r²SCAN+rVV10 gives CuHTe (space group P2_13, #198) a bulk elastic modulus of 47 GPa.
r²SCAN+U predicts that Ni5Al6O8(AsO4)4 (space group C2/m, #12) has a bulk elastic modulus of 169 GPa.
r²SCAN predicts that Ta3Au2C2 (space group P-3m1, #164) has a bulk elastic modulus of 214 GPa.
r²SCAN+rVV10 gives BaTa6Re4As4 (space group P4/mmm, #123) a bulk elastic modulus of 128 GPa.
r²SCAN+U predicts that Sr2FeScO5 (space group P2_1/c, #14) has a bulk elastic modulus of 81 GPa.
r²SCAN+rVV10 gives sulvanite Cu3NbTe4 (space group P-43m) a bulk elastic modulus of 38 GPa.
r²SCAN+rVV10 gives Ca4GeTe2 (space group I-42d, #122) a bulk elastic modulus of 40 GPa.
r²SCAN+U+rVV10 predicts that Ba4Fe6O12Se (space group I-43m) has a bulk elastic modulus of 68 GPa.
r²SCAN+rVV10 gives LiBaCuSnS4 (space group I-4, #82) a bulk elastic modulus of 48 GPa.
r²SCAN gives PdZr8P4Se8 (space group R-3m, #166) a bulk elastic modulus of 68 GPa.
r²SCAN gives Zn4Ta2O9 (space group Pbcn, #60) a bulk elastic modulus of 171 GPa.
r²SCAN gives Tl2Rh5O10 (space group P2_1/m, #11) a bulk elastic modulus of 69 GPa.
r²SCAN gives Zr4Mo3C2N2 (space group I4/mmm, #139) a bulk elastic modulus of 247 GPa.
r²SCAN+rVV10 gives SnGe6As (space group P-3m1, #164) a bulk elastic modulus of 58 GPa.
r²SCAN gives BaTe2O6 (space group Cmcm) a bulk elastic modulus of 87 GPa. When BaTe2O6 (Cmcm) is measured, the bulk modulus is 88 GPa (synchrotron X-ray diffraction in a diamond-anvil cell).
r²SCAN gives Ti6Sn2O (space group P-3m1) a bulk elastic modulus of 132 GPa.
r²SCAN+rVV10 predicts that Ni8In3GaTaTe8 (space group P63/mmc) has a bulk elastic modulus of 81 GPa.
r²SCAN+rVV10 predicts that ordered LaIn0.5Al0.5O3 (space group Cmc2_1, #36) has a bulk elastic modulus of 105 GPa.
r²SCAN+U gives RbBaBiF6 (space group Cc, #9) a bulk elastic modulus of 44 GPa.
r²SCAN gives L10 NbIr a bulk elastic modulus of 276 GPa. Experimentally, it has a bulk modulus of 301 GPa (CuAu type).
r²SCAN gives TaNb2Ni9 (space group I4/mmm, #139) a bulk elastic modulus of 234 GPa.
r²SCAN predicts that GaZr4P2Se4 (space group P2/m) has a bulk elastic modulus of 41 GPa.
r²SCAN gives Ba2CaSnTe4 (space group R-3m, #166) a bulk elastic modulus of 35 GPa.
r²SCAN gives Zr9Sn3C8 (space group R-3m) a bulk elastic modulus of 173 GPa.